{"formula": "Al2 W1 Zr2", "sg": "P4/mbm, No. 127", "xc": "PET-MAD-S 1.6 (machine-learned potential)", "bulk modulus [GPa]": 126}
{"formula": "Mn2FeGe3", "sg": "Cmmm", "xc": "PET-OMat-S (machine-learned potential)", "remark": "without LO-TO splitting", "maximum zone-center phonon frequency (no LO-TO splitting) [1/cm]": 306}
{"formula": "PtSiCSn", "sg": "Pmm2", "xc": "TPSS", "optical reflectivity at a wavelength of 589 nm [%]": 58.35, "n(589 nm)": 2.238, "extinction coefficient at 589 nm": 3.318, "n(193 nm)": 1.759, "extinction coefficient at 193 nm": 1.905}
{"formula": "Se2 Sn1 Te2 Zr1", "sg": "P-3m1, No. 164", "case": "+3% (0001) biaxial strain", "xc": "rev-vdW-DF2", "volume [Å3/atom]": 30.1}
{"formula": "wurtz-stannite Ag2HgGeS4", "sg": "Pmn21, No. 31", "xc": "DFT-HSE06", "energy at which optical absorption first reaches 10 per micrometre [eV]": 2.822, "optical reflectivity at a wavelength of 589 nm [%]": 22.79, "n(589 nm)": 2.797, "extinction coefficient at 589 nm": 0.272, "n(193 nm)": 2.292, "extinction coefficient at 193 nm": 1.381}
{"formula": "Co3 Hg1 Zn2 Zr3", "sg": "Amm2, No. 38", "case": "(001) biaxial strain, ε_∥ = -4.5%, ε_⊥ = 0", "xc": "DFT-PBEsol", "density of states N(E) averaged over approximately E_F ± 0.4 eV [states/eV per atom]": 0.785, "spin polarization around the Fermi energy [%]": -1.39, "highest spin magnetic moment among all atomic sites [μ_B]": 0.182, "energy difference ΔE with respect to the unstrained lattice [meV atom⁻¹]": 72.05, "mean in-plane normal stress in the tension-positive convention [GPa]": -18.50}
{"formula": "LaYScAlO6", "sg": "R3", "xc": "DFT-r2SCAN", "harmonic average of the effective mass of holes over crystal directions [m_e]": 1.824}
{"formula": "ErSeBr", "sg": "Pmmn", "xc": "r2SCAN+D3(BJ)", "remark": "not the ground state", "formation energy [eV/atom]": -2.35}
{"formula": "Ba2InSbP", "sg": "P21/m", "case": "at 2 GPa", "xc": "HSE03", "density of states N(E) averaged over approximately E_F ± 0.2 eV [states/eV per atom]": 0.414}
{"formula": "Cu2 Se3 Si1", "sg": "Cc, No. 9", "case": "-2.4% (010) biaxial strain", "xc": "DFT-HSE06", "computed band gap E_g [eV]": 1.60}
{"formula": "Fe4 Ni1 Pt5", "sg": "P4/mmm, No. 123", "case": "6 GPa", "xc": "DFT-PBEsol", "density of states N(E) averaged over approximately E_F ± 0.2 eV [states/eV per atom]": 0.897, "spin polarization around the Fermi energy [%]": -19.92, "highest spin magnetic moment among all atomic sites [μ_B]": 2.800}
{"formula": "Ir1 Mo3 Ta4", "sg": "Pmmm, No. 47", "case": "(001) biaxial strain, ε_∥ = +2.4%, ε_⊥ = 0", "xc": "DFT-HSE06", "density of states N(E) averaged over approximately E_F ± 0.2 eV [states/eV per atom]": 0.501, "energy difference ΔE with respect to the unstrained lattice [meV atom⁻¹]": 32.90, "mean in-plane normal stress in the tension-positive convention [GPa]": 12.51}
{"formula": "rock salt tin(II) sulfide", "sg": "Fm-3m, No. 225", "case": "4.5 GPa", "xc": "LC-ωPBE", "volume [Å3/atom]": 22.2, "measured": "SnS (Fm-3m) at ambient pressure: volume = 24.39 Å³/atom (diffraction)"}
{"formula": "SrZn4Ge3", "sg": "P4/mmm", "xc": "MACE-MPA-0 (machine-learned potential)", "lowest zone-centre optic mode frequency (negative when imaginary) [1/cm]": 15.02}
{"formula": "Fe2 V1", "sg": "I4/mmm, No. 139", "xc": "SevenNet-0 (machine-learned potential)", "elastic stiffness coefficient c44 [GPa]": 86.35, "Hill-averaged Poisson ratio": 0.392}
{"formula": "C1 S2 Sc4 Se1", "sg": "Cmme, No. 67", "xc": "DFT-r2SCAN", "calculated density [g/cm3]": 4.004, "mean distance to the closest neighbouring atom [Å]": 2.439, "a-axis length [Å]": 7.278, "lattice parameter b [Å]": 10.47, "lattice parameter c [Å]": 7.290}